{"formula": "Al4BaS7", "sg": "C2/c", "xc": "PBEsol", "average volume per atom [Å³/atom]": 24.7, "expt.": "Al4BaS7 (Pmn21): volume = 22.61 Å³/atom (293 K, diffraction)"}
{"formula": "AlF6NiTl", "sg": "P312", "case": "(0001)-plane biaxial strain: +1.2%", "xc": "PBEsol+U", "average volume per atom [Å³/atom]": 15.3}
{"formula": "SnZn5Se5Te", "sg": "P3m1", "xc": "r2SCAN", "average volume per atom [Å³/atom]": 25.9}
{"formula": "C15 Ni2Sc", "case": "uniaxial strain ε = +2% along [001]", "xc": "r2SCAN+rVV10", "average volume per atom [Å³/atom]": 13.3, "expt.": "unstrained Ni2Sc (Fd-3m): volume = 13.84 Å³/atom (diffraction)"}
{"formula": "Al2As3Ga", "sg": "P3m1", "xc": "WC", "average volume per atom [Å³/atom]": 23.3}
{"formula": "NbW8Zr2", "sg": "C2/m", "case": "at p = 6 GPa", "xc": "optPBE-vdW", "average volume per atom [Å³/atom]": 16.8}
{"formula": "C2Hf3", "sg": "P4/mbm", "xc": "r2SCAN", "average volume per atom [Å³/atom]": 13.6}
{"formula": "Ag3AsK3Sb", "sg": "R3m", "case": "at p = 6 GPa", "xc": "r2SCAN", "average volume per atom [Å³/atom]": 24.9}
{"formula": "Au4Ge", "sg": "P4/nbm", "xc": "HSE06", "average volume per atom [Å³/atom]": 18.6}
{"formula": "Mo3Se4Te2", "sg": "P3m1", "case": "at p = 4 GPa", "xc": "CHGNet 0.3.0+D3(BJ) (machine-learned potential)", "average volume per atom [Å³/atom]": 20.3}
{"formula": "LaZn4Ga2", "sg": "Cmmm", "case": "at 20 GPa", "xc": "r2SCAN", "average volume per atom [Å³/atom]": 15.2}
{"formula": "As4BiGaIn4", "sg": "R3m", "xc": "SevenNet-0 (machine-learned potential)", "average volume per atom [Å³/atom]": 30.4}